At the PBE level, a thin (110)-oriented layer of Al (thickness: approx. 7 Å) shows a calculated band gap of 0.00 eV.
At the PBE level, iridarsenite (As2Ir) shows a calculated band gap of 0.80 eV. Experiment gives As2Ir (P21/c) an optical gap of 1.0 eV (298 K, approximate).
At the PBE0@PBE level, a (010) slab of Bi2Na2S3Te (Cm, no. 8) (8.3-Å-thick slab) shows a calculated band gap of 2.94 eV.
At the LDA level, the (001) surface of Rb2CaH4 (I4/mmm) (7.3 Å film) shows a calculated band gap of 2.70 eV.
According to HSE06@PBE, a thin (11-20)-oriented layer of F4KY (film thickness ~8 Å, plane indexed on the ordered lattice, Cs replacing the outermost K atoms) has a calculated band gap of 8.33 eV.
According to r2SCAN+D3(BJ), a (100) slab of BiCl2CuS (Cmcm, no. 63) (4.0-Å-thick slab) has a calculated band gap of 1.84 eV. Experiment gives bulk BiCl2CuS (orthorhombic Cmcm) a band gap of 1.25 eV (powder, UV-vis-NIR diffuse reflectance).
At the r2SCAN level, Hf3N8Si3 (P-6, no. 174) shows a calculated band gap of 2.69 eV.
At the LDA level, a (110) slab of GeSe2 (I-42d, no. 122) (8.6-Å-thick slab) shows a calculated band gap of 1.40 eV. Experiment gives bulk GeSe2 (amorphous) an optical gap of 2.2 eV (optical absorption).